## Si4GeC3 in P-43m, #215
GGA-PBEsol results
volume: 12.6 Å³/atom

## NaS2 in I-42d, #122
GGA-PBE results
volume: 23.3 Å³/atom
observed: volume = 22.62 Å³/atom (diffraction)

## Hf2Sn2Se7S in Cm, #8
MACE-MPA-0+D3(BJ) (machine-learned potential) results
volume: 25.2 Å³/atom

## Al2CS in R3m, #160
r²SCAN results
volume: 15.4 Å³/atom

## Sb2Te3 in R-3m, #166
PBE+D3(BJ) results
volume: 31.2 Å³/atom
observed: volume = 31.97 Å³/atom (302 K, diffraction)

## Ga4AlP5 in I-4m2
MACE-MPA-0+D3(BJ) (machine-learned potential) results
volume: 20.2 Å³/atom

## β-Sn in I4_1/amd, #141
LDA results
volume: 26.2 Å³/atom
observed: volume = 27.06 Å³/atom (298 K, diffraction)

## Ti2TaNbCo12 in I4/mmm, #139
RPBE results
volume: 12.0 Å³/atom

## InAlPAs in Pmm2
optB88-vdW results
volume: 24.7 Å³/atom

## HfSnGeSi3N8 in Pm, #6
MACE-MPA-0 (machine-learned potential) results
volume: 12.7 Å³/atom

## Pd3PtSe4S4 in P-1
LDA results
remark: doubtful: it relaxed to a cell whose proportions differ from the given one's by over 8%
volume: 18.9 Å³/atom

## FeCu in P4/mmm
vdW-DF-cx results
volume: 11.4 Å³/atom

## VSi2 in Fddd, #70
LDA results
volume: 12.2 Å³/atom
observed: VSi2 (P6422): volume = 12.82 Å³/atom (diffraction)

## Sc2Ni2Sn in P4/mbm, #127
SevenNet-l3i5 (machine-learned potential) results
volume: 17.1 Å³/atom
observed: volume = 17.00 Å³/atom (diffraction)

## Ag2AlF5 in P4/mmm, #123
GGA-PBE results
volume: 14.8 Å³/atom

## MgZnSiO4 in C2/m
MACE-MPA-0 (machine-learned potential) results
volume: 11.0 Å³/atom

## BaZrO3 in I4/mcm
GGA-PBEsol results
volume: 14.6 Å³/atom
observed: BaZrO3 (Pm-3m): volume = 14.73 Å³/atom (diffraction)

## Cs3OCl in P6_3/mmc, #194
LDA results
volume: 31.6 Å³/atom
observed: Cs3OCl (Pnma): volume = 34.30 Å³/atom (diffraction)

## Pt2Se3Te in P3m1, #156
PBE+D3(BJ) results
volume: 20.8 Å³/atom

## Ta2W2Mo3 in C2/m, #12
PET-OMAD-S (machine-learned potential) results
volume: 16.0 Å³/atom

## CsSnI2Cl in P4/mmm, #123
optB88-vdW results
volume: 44.7 Å³/atom

## ilmenite-type LiAsO3 in R-3, #148
GGA-PBEsol results
volume: 9.6 Å³/atom
observed: volume = 9.48 Å³/atom (diffraction)

## Ca2CdC3N6 in C2/m, #12
rev-vdW-DF2 results
volume: 14.2 Å³/atom

## CsKTeCl6 in F-43m, #216
PET-OMAD-S+D3(BJ) (machine-learned potential) results
volume: 27.8 Å³/atom